First-principles data

Task: estimate the DFT (PBEsol) result for ordered Mg0.25Zn0.75Se (P-43m).
Answer: mean atomic volume 23.3 Å³/atom

Q: What does HSE06 hybrid DFT give for ordered Pb3Si0.5Ge0.5O (P4/mmm)?
A: The mean atomic volume is 24.4 Å³/atom.

Task: estimate the mBEEF result for MgHf3N4 (I4/mmm) (under uniaxial strain of +2.25% in the [001] direction).
Answer: mean atomic volume 11.2 Å³/atom

Task: estimate the DFT (PBEsol) result for PdNi3Ge2 (P3m1).
Answer: mean atomic volume 12.5 Å³/atom

Q: What does r2SCAN meta-GGA give for ordered Ba0.8Ca0.2Te (R-3m)?
A: The mean atomic volume is 41.6 Å³/atom.

Task: estimate the DFT (PBEsol) result for BeZn4S3Se2 (R3m).
Answer: mean atomic volume 19.4 Å³/atom

Q: What does HSE06 hybrid DFT give for Pb5SnSe6 (P-3m1) (under uniaxial strain of +3% in the [0001] direction)?
A: The mean atomic volume is 29.3 Å³/atom.

Q: What does r2SCAN meta-GGA give for Pb2Hf7O16 (R-3)?
A: The mean atomic volume is 12.5 Å³/atom.

Task: estimate the MEAM (force field) result for Pt7Cu (Fm-3m) (+1% biaxial strain parallel to (001)).
Answer: mean atomic volume 14.8 Å³/atom
In experiments on unstrained Pt7Cu (Fm-3m), the volume is 14.77 Å³/atom (diffraction).

Task: estimate the DFT (PBEsol) result for AlV3C2N2 (P-6m2).
Answer: mean atomic volume 8.9 Å³/atom

Task: estimate the GAM result for HfTiMoPd (P4mm) (+1.2% biaxial strain parallel to (001)).
Answer: mean atomic volume 17.5 Å³/atom

Task: estimate the MS-B86bl result for LiAlO2 (P63/mmc) (under 8 GPa pressure).
Answer: mean atomic volume 9.4 Å³/atom
Experiment gives LiAlO2 (P41212) at ambient pressure a volume of 10.52 Å³/atom (diffraction).

Q: What does PET-OMat-S+D3(BJ) (machine-learned potential) give for Cd3MgS2Te2 (Pmm2)?
A: The mean atomic volume is 29.0 Å³/atom.

Task: estimate the r2SCAN meta-GGA result for MoNi3Ag4 (R3m) (remark: doubtful).
Answer: mean atomic volume 14.6 Å³/atom

Q: What does SOGGA11 give for Pd3InSn2 (P-6m2) (under 1 GPa pressure)?
A: The mean atomic volume is 20.8 Å³/atom.

Task: estimate the SevenNet-0 (machine-learned potential) result for Mo2WCo5Ni4 (Pmm2) (under 4 GPa pressure).
Answer: mean atomic volume 11.6 Å³/atom

Task: estimate the DFT (PBEsol) result for CrB (Cmcm).
Answer: mean atomic volume 8.1 Å³/atom
Measurements on CrB (Cmcm) find a volume of 8.55 Å³/atom (diffraction).

Q: What does PET-OMat-S (machine-learned potential) give for CsHTe (P21/m) (at 2 GPa)?
A: The mean atomic volume is 31.7 Å³/atom.

Q: What does DFT (PBEsol) give for PdCoPt4 (Pmmm)?
A: The mean atomic volume is 14.3 Å³/atom.

Q: What does rev-vdW-DF2 give for PS (C2/c) (under 3 GPa pressure)?
A: The mean atomic volume is 19.7 Å³/atom.

Task: estimate the DFT (PBEsol) result for AuCu2Al (P4/mmm).
Answer: mean atomic volume 13.5 Å³/atom

Task: estimate the vdW-DF2 result for OsF6 (R-3).
Answer: mean atomic volume 12.9 Å³/atom
Experiment gives OsF6 (Pnma) a volume of 14.16 Å³/atom (diffraction).

Task: estimate the PET-OMat-S (machine-learned potential) result for ordered Hf0.5Ti0.5Si0.5Ge0.5 (P21/m).
Answer: mean atomic volume 16.7 Å³/atom

Task: estimate the PET-MAD-S 1.6 (machine-learned potential) result for chalcopyrite MgGeP2 (under 4.5 GPa pressure).
Answer: mean atomic volume 20.9 Å³/atom

Task: estimate the rVV10 result for CH3N3O2S (P-1).
Answer: mean atomic volume 11.2 Å³/atom
In experiments on it, the volume is 11.45 Å³/atom (120 K, diffraction).

Task: estimate the DFT (PBEsol) result for La3YLu2O9 (P3m1) (under uniaxial strain of +0.5% in the [0001] direction).
Answer: mean atomic volume 14.4 Å³/atom

Task: estimate the r2SCAN+D3(BJ) result for ZrSn3S8 (Cm).
Answer: mean atomic volume 23.1 Å³/atom

Q: What does HSE06 hybrid DFT give for LaAu2Li2 (I4/mmm)?
A: The mean atomic volume is 21.4 Å³/atom.

Task: estimate the MEAM (force field) result for TiPd3 (Pmmn) (+3% biaxial strain parallel to (001)).
Answer: mean atomic volume 15.4 Å³/atom
Experimentally, unstrained TiPd3 (Pm-3m) has a volume of 13.94 Å³/atom (diffraction).

Q: What does MACE-MPA-0 (machine-learned potential) give for Ni2CuIn2 (P3m1)?
A: The mean atomic volume is 16.5 Å³/atom.

Task: estimate the DFT (PBEsol) result for Ti3MoSi4 (Pm) (-4.5% biaxial strain parallel to (001)).
Answer: mean atomic volume 13.7 Å³/atom

Q: What does GFN1-xTB (tight binding) give for ordered Si0.5Ge0.4Sn0.1 (Imm2) (under uniaxial strain of -1.2% in the [001] direction)?
A: The mean atomic volume is 23.6 Å³/atom.